Simulation summary

Experiment gives TeI4 (phase not stated) a formation enthalpy of -41.1 kJ/mol (298 K). Within vdW-DF2, ε-TeI<sub>4</sub> is found to have an enthalpy of formation of -0.10 eV per atom. In the lab, RuO2 (P42/mnm) shows a formation enthalpy of -306 kJ/mol (tetragonal, 298 K). Within GGA-PBEsol, RuO2 [P42/mnm] is found to have an enthalpy of formation of -1.12 eV per atom. Measurements on Rb4Ge(P2S6)2 (C2/c) find a volume of 27.35 Å³/atom (293 K, diffraction). Within HSE06+D3, Rb4Ge(P2S6)2 [C2/c] is found to have a cell volume per atom of 25.7 Å³ per atom. Within revTPSS, Heusler MnRu<sub>2</sub>Si is found to have an enthalpy of formation of -0.55 eV per atom. BiCu3O2(SeO3)2Cl [Pmmn] was studied in revPBE (remark: in its own antiferromagnetic order), where its net spin moment equals 0.00 μB/atom. Measurements on AgBr (Fm-3m) find a bulk modulus of 40.6 GPa. rock-salt AgBr was studied in LAK, where its incompressibility equals 42 GPa. As measured, CdS (F-43m) has a formation enthalpy of -148 kJ/mol (give or take 0.022, at 298 K, by oxide melt solution calorimetry). Within OFR2, zinc-blende CdS [F-43m] is found to have an enthalpy of formation of -0.71 eV per atom. Within HSEsol, sulvanite (VCu<sub>3</sub>S<sub>4</sub>) (remark: the highest of several) is found to have a ν<sub>LO</sub>(Γ) of 484 cm^-1. Measurements on K2SiO3 (P21/c) find a volume of 16.80 Å³/atom (diffraction). K<sub>2</sub>SiO<sub>3</sub> [P2<sub>1</sub>/c] was studied in B3LYP (remark: it relaxed far from the starting structure), where its cell volume per atom equals 17.7 Å³ per atom. stannite SnCoCu<sub>2</sub>S<sub>4</sub> was studied in r²SCAN (remark: without LO-TO splitting), where its highest optical phonon frequency at Γ equals 343 cm^-1. Pb2Nb2O3(SeO3)4 [C2/c] was studied in r²SCAN+rVV10, where its unit-cell edge length a equals 26.543 angstrom, its cell parameter along the b axis equals 6.976 angstrom, its lattice parameter c equals 7.647 angstrom and its angle β between lattice vectors a and c equals 94.26 deg. Within GGA-PBEsol, InBa<sub>2</sub>SbSe<sub>5</sub> [Cmc2<sub>1</sub>] is found to have a computed smallest direct band-gap energy E<sub>g</sub>,dir of 1.19 eV. Measurements on Mn2Nb (P63/mmc) find a = 4.89, c = 7.997 Å (C14 Laves, MgZn2-type, 300 K, single crystal XRD). C14 Mn<sub>2</sub>Nb was studied in vdW-DF-cx, where its unit-cell edge length a equals 4.761 angstrom and its lattice parameter c equals 7.820 angstrom. Within r²SCANh, chalcopyrite-type SnZnP<sub>2</sub> is found to have a highest Γ-point phonon frequency including LO-TO splitting of 368 cm^-1. In experiments on NaBr (Fm-3m), the band gap is 7.5 eV (rock-salt, approximate). Within HSEsol, rock-salt NaBr is found to have a computed E<sub>gap</sub> of 5.31 eV. In the lab, ZnGa2Se4 (I-4) shows a band gap of 2.2 eV (defect chalcopyrite, 298 K, approximate). Within G0W0@HSE06, defect chalcopyrite ZnGa2Se4 [I-4] (on the r2SCAN structure) is found to have a computed E<sub>gap</sub> of 3.10 eV. Ga<sub>3</sub>Sc<sub>5</sub> [P6<sub>3</sub>/mcm] was studied in revPBE+D3, where its cell volume per atom equals 20.0 Å³ per atom. Within AM05, AgLaSb<sub>2</sub> [P4/nmm] is found to have a cell volume per atom of 25.5 Å³ per atom. In the lab, Nb3CuO8 (P21/c) shows a volume of 11.67 Å³/atom (diffraction). Nb<sub>3</sub>CuO<sub>8</sub> [P2<sub>1</sub>/c] was studied in optB86b-vdW, where its cell volume per atom equals 11.6 Å³ per atom. When ZnCu2SiS4 (Pmn21) is measured, the smallest direct gap is 3.32 eV (wurtz-stannite, 300 K). ZnCu<sub>2</sub>SiS<sub>4</sub> [Pmn2<sub>1</sub>] was studied in r²SCANh, where its computed smallest direct band-gap energy E<sub>g</sub>,dir equals 2.53 eV. In experiments on PtS2 (P-3m1), the band gap is 0.95 eV. 1T-PtS<sub>2</sub> [P-3m1] (r2SCAN+rVV10 optimized structure) was studied in HSE06 with spin-orbit coupling, where its computed E<sub>gap</sub> equals 1.30 eV. As measured, Pb3Sc5 (P63/mcm) has a formation enthalpy of -490.4 kJ/mol (high-temperature direct synthesis calorimetry). Pb<sub>3</sub>Sc<sub>5</sub> [P6<sub>3</sub>/mcm] was studied in r²SCAN, where its enthalpy of formation equals -0.59 eV per atom. In experiments on Ca5P3O12F (P63/m), the shear modulus is 46.6 GPa (fluorapatite, isotropic polycrystalline average), the Young's modulus is 120 GPa (apatite, powder, natural mineral, isotropic compact, extrapolated from high pressure to full density, ultrasonic wave propagation), the Poisson's ratio is 0.28 (apatite, powder, natural mineral, isotropic compact, extrapolated from high pressure to full density, ultrasonic wave propagation), the C11 is 139 GPa (apatite), the C12 is 44.5 GPa (fluorapatite, single crystal, 298 K) and the C13 is 57.5 GPa (fluorapatite, sonic velocity). Within BLYP, fluorapatite (Ca<sub>5</sub>P<sub>3</sub>O<sub>12</sub>F) is found to have a shear modulus of a randomly oriented polycrystal of 35.2 GPa, an isotropic Young's modulus of 91.4 GPa, an isotropic Poisson's ratio of 0.296, a second-order elastic constant C<sub>11</sub> of 116 GPa, a second-order elastic constant C<sub>12</sub> of 30.4 GPa and a second-order elastic constant C<sub>13</sub> of 62.1 GPa. Within PBE0, α-BeH<sub>2</sub> is found to have an incompressibility of 25 GPa.